Simulation summary

WMo2Si6 [C222], neutral Mo vacancy, 36-atom cell / DFT-PBEsol / mean outward displacement of first-shell atoms from the defect site -0.072 angstrom / largest atomic shift in the host crystal 0.114 angstrom
C (carbon), N on a lattice site (NC) in a sheet, substitution level 1/32 / PBE+D3(BJ) / work function Φ 3.48 eV
(110) B11 TiAg surface [No. 129], slab thickness = 8.1 Å / DFT (LDA) / near-Fermi-level density of states (DOS, window half-width ≈ 0.2 eV) 1.132 states/eV per atom
CsGeBr<sub>2</sub>Cl [No. 8] / PET-OMat-S (machine-learned potential) / bulk modulus K 8 GPa
(0001) alpha-quartz germanium(IV) oxide surface [No. 154], slab thickness = 5.8 Å / HSE06@PBE / conduction band minimum below the vacuum level 5.98 eV
(110) NaLiSiH<sub>6</sub> surface [No. 216], slab thickness = 7.5 Å / rSCAN / computed energy band gap 2.12 eV
W3MoS8 [Pmm2], P substituting for S (site 1 of 4), 1 in 16 / optB88-vdW (remark: doubtful: it includes the strain energy of another functional's geometry) / ΔE<sub>sub</sub> 1.98 eV
h-gallium monotelluride / PBE+D3(BJ) / V/N 29.9 Å³/atom; vs experimental value: GaTe (C2/m): volume = 29.94 Å³/atom (diffraction)
CaF2 [Pnma], (010) surface, 7.3 Å film / DFT-PBE / surface energy per unit area 0.47 J/m^2; vs experimental value: CaF2 (phase not stated): surface energy = 0.45 J/m² (78 K)
SnGe<sub>3</sub>Si<sub>2</sub>N<sub>8</sub> [No. 6], neutral N vacancy defect (VN) (site 2 of 8), simulation box of 28 atoms / optB88-vdW (remark: doubtful) / net spin magnetic moment per cell 0.369 μ_B / largest local magnetic moment (spin contribution) 0.067 μ_B
Hf<sub>2</sub>Ti<sub>3</sub>NbN<sub>6</sub> [No. 12] / DFT-PBEsol / near-Fermi-level density of states (DOS, window half-width ≈ 0.4 eV) 0.404 states/eV per atom
Si3Ge2Sn [P3m1], (11-20) surface, 8.1 Å film, hydrogen-capped / HSE03 / computed energy band gap 1.62 eV